DFT results

CuAu-I ordered InGaAs2, +2% uniaxial strain along [001] | GGA-PBEsol | strain-induced change in total energy: 1.909 meV per atom | stress along the uniaxial loading direction (positive for tension): 1.266 GPa
Hf2SnPtSe8 (space group P2/m, monoclinic), -1.2% uniaxial strain along [100] | rVV10 (remark: without LO-TO splitting) | highest Γ-point phonon frequency: 221 cm-1
scheelite-type lutetium orthovanadate | r2SCAN+D3(BJ)-ATM | ⟨ε_∞⟩: 4.843 | static refractive index n(0) averaged over directions: 2.201 | signed birefringence (n_ε − n_ω): -0.115
Cs2KRbAu4Se4 (space group Imm2), +2% uniaxial strain along [100], other dimensions held | GGA-PBEsol | strain-induced change in total energy: 1.399 meV per atom | stress along the uniaxial loading direction (positive for tension): 0.650 GPa
Ba4SiGeS4Se4 (space group Pm) | LDA (remark: doubtful: it includes the strain energy of another functional's geometry) | E_f: -1.55 eV/atom
VCuZn6 (space group P4/mmm, tetragonal) | GGA-PBEsol | C33: 145.1 GPa | C44: 72.13 GPa | Poisson's ratio ν_H in the Hill approximation: 0.331 | polycrystalline P-wave velocity: 4.840 km s⁻¹ | aggregate shear-wave velocity V_S: 2.433 km s⁻¹ | Debye characteristic temperature from elastic data: 343.6 K
LaAg5 (space group F-43m, cubic) | MACE-MPA-0 (machine-learned potential) | E_f: -0.20 eV/atom
In5GaP5As (space group P3m1, trigonal), -2% biaxial strain in the (11-20) plane | PBEsol+D3(BJ) (remark: doubtful: the gap is so narrow that the bands may be crossed or inverted) | calculated band-gap energy: 0.14 eV
AgCd2GaS4 (space group I-42m, tetragonal) | r2SCAN+D3(BJ)-ATM | calculated band-gap energy: 1.45 eV [observed: AgCd2GaS4 (orthorhombic, Pmn21): optical gap = 2.15 eV (300 K)]
BeCd2ZnTe4 (space group R3m, rhombohedral) | HISS+SOC | calculated E_g^dir: 1.926 eV
HfZrSe2Te2 (space group Cm, monoclinic) | r2SCAN+D3(BJ) | lowest ω_opt(Γ) (< 0 if imaginary): 62.87 cm-1
K4AuICl2 (space group P2/m, monoclinic) | rev-vdW-DF2 (remark: doubtful) | m_e*: 0.57 m₀
TiTaWMo (space group Pmmm, orthorhombic) | HSE | lowest ω_opt(Γ) (< 0 if imaginary): 124.8 cm-1
CdZn5Se6 (space group P3m1) | HSE | calculated band-gap energy: 1.99 eV [observed: CdZn5Se6 (alloy, F-43m): band gap = 2.43 eV (295 K, free-exciton photoluminescence)]
MoSTe (space group R3m), +1% biaxial strain in the (0001) plane | rev-vdW-DF2 | strain-induced change in total energy: 2.482 meV per atom | average in-plane stress (tensile positive): 1.932 GPa
Mg2HgZnTe4 (space group Pmm2) | GGA-PBEsol (remark: doubtful) | ⟨ε_∞⟩: 8.173 | static refractive index n(0) averaged over directions: 2.859